Calculated properties

PdNiIn4 (space group P4/mmm), on the lattice of PdAuIn4; LAK; computed band gap 0.0 eV
Li2CaPH (space group Cmcm), on the lattice of Li2SrPH; GW (G₀W₀@HSE06); computed band gap 2.5 eV
Mg3S2Te (space group P-3m1); HSE06 hybrid DFT; computed band gap 0.9 eV
C2As2F12N2Te4 (space group P2_1/c), at 3 GPa; HISS; computed band gap 2.0 eV
O1-nickel(IV) oxide, +0.8% uniaxial strain along [1-100]; PBEsol0; computed band gap 3.4 eV
PtSe2 (platinum(IV) selenide) (space group P2_1/c); HSE06 hybrid DFT; computed band gap 1.9 eV; vs measured: PtSe2 (1T, P-3m1): band gap = 0.62 eV (film, bilayer, scanning tunneling spectroscopy)
WPt7 (space group I4/mmm); OFR2; computed band gap 0.0 eV
Mo4Au3O12 (space group Im-3), on the lattice of Mo4Cu3O12; r2SCAN meta-GGA; computed band gap 0.0 eV
NiAu5In4 (space group C2/m); TM; computed band gap 0.0 eV
gray As (space group R-3m), at 0.5 GPa; PBEsol+D3(BJ); computed band gap 0.0 eV; vs measured: As (amorphous) at ambient pressure: band gap = 1.18 eV (300 K)
GeO2 (space group P21/c), on the lattice of TiO2; r2SCAN+D3(BJ); computed band gap 1.8 eV; vs measured: unstrained GeO2 (rutile, P42/mnm): band gap = 4.68 eV (10 K, optical absorption)
TiTa2NbS8 (space group P2/m); HISS; computed band gap 0.0 eV
Ga4NAs2Sb (space group R3m), on the lattice of In4NAs2Sb; HSE06 hybrid DFT; computed band gap 0.0 eV
MnAuZn6 (space group P4/mmm), spins alternating (100) planes; GGA-PBEsol; computed band gap 0.0 eV
CABB double perovskite, +3% biaxial strain in the (111) plane, other dimensions held; TPSS; computed band gap 1.5 eV; vs measured: unstrained Cs2AgBiBr6 (elpasolite (double perovskite), Fm-3m): band gap = 2.19 eV (powder, indirect)
CsNa2NbO4 (space group I-42m); WC; computed band gap 4.0 eV
Sr2MgS3 (space group P-3m1); DD-PBE0; computed band gap 3.7 eV
Hf9Pd11 (space group I4/m); HSE06 hybrid DFT; computed band gap 0.0 eV
HfTe2 (space group P63mc); r2SCAN+D3(BJ); computed band gap 0.0 eV
NbOBrI2 (space group C2/m), at 2 GPa; MS2; computed band gap 0.9 eV
ordered Cd0.75Zn0.25S0.75Te0.25 (space group P3m1), +2% uniaxial strain along [11-20], other dimensions held; CAM-B3LYP; computed band gap 3.1 eV
weberite-type La3NbO7 (space group Pnma), +1.2% biaxial strain in the (100) plane; HISS; computed band gap 5.2 eV; vs measured: unstrained La3NbO7 (phase not stated): band gap = 3.9 eV (powder)
LaKF4 (space group P4/mmm); GGA-PBEsol; computed band gap 6.6 eV
ZrMoSe2Te2 (space group P2/m); HSE06 hybrid DFT; computed band gap 0.0 eV
BaLaNiRuO6 (space group I-4); GGA-PBEsol (remark: doubtful: a missing or small moment may come from starting with too little spin, or none); computed band gap 0.0 eV
AgHS (space group Pmc2_1); GW (G₀W₀@r2SCAN); computed band gap 2.2 eV
TiSb4 (space group Ibam); rVV10; computed band gap 0.0 eV
Pb3S2Te (space group P-3m1); evGW0@r2SCAN; computed band gap 0.8 eV
Li6Bi2SC4O16 (space group Fd-3); GGA-PBEsol; computed band gap 0.0 eV
C2H2N6O4 (space group P2_1/c), at 2 GPa; r2SCAN+D3(BJ); computed band gap 3.3 eV
C6H8O5 (space group P2/c), at 3 GPa; HSE06+D3; computed band gap 3.7 eV
Au6InSn2 (space group C2/m), +2.25% shear strain between [100] and [010]; HSE06 hybrid DFT; computed band gap 0.0 eV